First-principles data

Experimentally, Bi2Te3 (R-3m) has a volume of 33.95 Å³/atom (diffraction). HSE06+D3 gives Bi2Te3 (bismuth telluride) (Pnma, #62) a V/N of 32.0 Å3/atom.

optB86b-vdW predicts that Mg2RhCu3 (R-3m, #166) has a theoretical density of 6.48 g/cc, a formation energy ΔEcp relative to the most competing phases of 10 meV/atom and a DOS at EF of 0.42 per eV per atom.

DFT-r2SCAN gives CeHf2N4 (Pnma, #62) a ΔEf of -1.78 eV/atom.

DFT-r2SCAN predicts that LuMoO4 (C2/c) has an E_f(V_O) at the surface of 5.09 eV.

DFT-r2SCAN gives Sr3Au4Al4 (411) (I-43m, #217) an E_surf of 0.94 J/m^2.

DFT-r2SCAN predicts that La6MoO12 (R-3, #148) has a V/N of 16.0 Å3/atom.

r2SCAN+U predicts that La2MgMnO6 (P21/c) has a Wulff-averaged surface energy of 1.42 J/m^2, a proportion of the equilibrium particle surface occupied by the dominant facet type of 34 %, an ECS flatness of 1.04, an elongation of the crystal's equilibrium form of 1.02, a Wadell sphericity of the Wulff polyhedron of 0.924 and a formation energy of a 5 nm nanoparticle of -3.069 eV/atom.

DFT-r2SCAN gives Zr8Ge7MoO32 (I-4, #82) a largest atom-resolved magnetic moment of 0.95 Bohr magnetons, a magnetic polarization J of 0.00 T and an energy of the lowest non-ferromagnetic order relative to the ferromagnetic state of -1 meV per magnetic atom.